| compound | space group | case | functional | remark | result | measured |
|---|---|---|---|---|---|---|
| ScNbGe2 | Pmn21 | on the lattice of ScNbSi2 | GGA-PBE | doubtful | DOS near EF (about ±0.2 eV) 0.228 states/eV per atom | - |
| CuFeSe2 | No. 166 | R-3m before relaxation | GGA-PBEsol | - | DOS near EF (about ±0.2 eV) 0.699 states/eV per atom; Fermi-surface average of vF 3.774 10⁵ m/s; spin polarization near EF -23.07 %; highest spin magnetic moment among all atomic sites 2.561 μ_B | - |
| Al2AsGa2N3 | No. 156 | - | GGA-PBEsol | - | DOS near EF (about ±0.2 eV) 0.139 states/eV per atom | - |
| hexagonal close-packed Ir | - | P = 15 GPa | LDA | - | DOS near EF (about ±0.2 eV) 1.063 states/eV per atom | - |
| O4TiW | No. 119 | P = 10 GPa | optB88-vdW | - | DOS near EF (about ±0.2 eV) 0.260 states/eV per atom | - |
| B2 CoTi | No. 221 | - | r2SCAN+rVV10 | - | DOS near EF (about ±0.2 eV) 0.608 states/eV per atom; Fermi-surface average of vF 4.142 10⁵ m/s; spin polarization near EF 67.57 %; G_VRH 91.23 GPa; Young's modulus (Voigt–Reuss–Hill average) 231.0 GPa; C11 283.5 GPa | shear modulus 54 GPa, Young's modulus 143 GPa, C11 203 GPa (rectangular parallelepiped resonance) |
| Pd6SiGe2 | P-6 | - | GGA-PBEsol | - | DOS near EF (about ±0.2 eV) 0.230 states/eV per atom | - |
| TiWAl | Fmm2 | - | GGA-PBE | - | DOS near EF (about ±0.2 eV) 0.836 states/eV per atom | - |
| HfCoNiSi2 | I-4m2 | +2.4% biaxial strain in the (001) plane, other dimensions held | GGA-PBEsol | - | DOS near EF (about ±0.2 eV) 0.833 states/eV per atom; E_strain 18.18 meV atom⁻¹; mean in-plane stress σ∥ (positive = tensile) 8.805 GPa | - |
| Ta2W | No. 139 | - | GGA-PBEsol | - | DOS near EF (about ±0.2 eV) 0.919 states/eV per atom; Fermi-surface average of vF 5.375 10⁵ m/s | - |
| N2NbZr | No. 123 | biaxially strained by -4.5% in the (001) plane, cell otherwise fixed | r²SCAN | - | DOS near EF (about ±0.2 eV) 0.343 states/eV per atom; Fermi-surface average of vF 9.902 10⁵ m/s | - |
| Al6HgZn | No. 123 | ε_biax = +2.4% in the (110) plane | WC | - | DOS near EF (about ±0.2 eV) 0.367 states/eV per atom | - |